First-principles data

formula  symmetry  experiment  functional  atomic volume [Å3/atom]
Ca2PtH2  I4/mmm, No. 139  -  DFT-HSE06  16.3
CeTh7O16  Fm-3m, No. 225  -  DFT-HSE06  14.3
Y5NiSe4  I4/m, No. 87  -  DFT-r2SCAN  23.9
Sc6ZrTe9  P-31m  -  DFT-r2SCAN  28.1
Ag2NiTeO5  P-1, No. 2  -  r2SCAN+U  13.6
Li2Be2SiS5  P1, No. 1  -  DFT-HSE06  16.9
BaSr4Au  C2/c, No. 15  -  DFT-r2SCAN  51.1
ZnGa2SiSb4  P2221, No. 17  -  HSE06+D3  27.0
InSiSe3  R-3, No. 148  -  r2SCAN+rVV10  25.0
La2CrO6  C2/c, No. 15  volume 14.26 Å³/atom (diffraction)  r2SCAN+U  14.2
YTaRu3OsSn2  R3m, No. 160  -  DFT-r2SCAN  16.8
Ba2C3  I-43d, No. 220  -  DFT-r2SCAN  21.8
FePd4  I4/m, No. 87  -  DFT-r2SCAN  14.5
LaZrSbO6  P312, No. 149  -  PBE0  14.4
Mo2AlGe3  P4mm, No. 99  -  DFT-r2SCAN  15.0
Sc3AsSe2  Immm, No. 71  -  DFT-r2SCAN  20.5
Ra2ErPaO6  C2/m, No. 12  -  r2SCAN+rVV10  16.9
PbHf3O8  P2  -  DFT-HSE06  12.6
WMo2O6  P42nm, No. 102  -  r2SCAN+U  11.7
Ti5ZnB3N2  Cmcm  -  DFT-PBEsol  10.2
W3Ge2  I4/mmm, No. 139  -  DFT-PBEsol  15.2
Mg6NiO8  Fm-3m, No. 225  -  DFT-HSE06  9.6
Y4RhAl12  Im-3m  -  DFT-r2SCAN  18.7
Ni5PdS4  C2  -  DFT-r2SCAN  13.8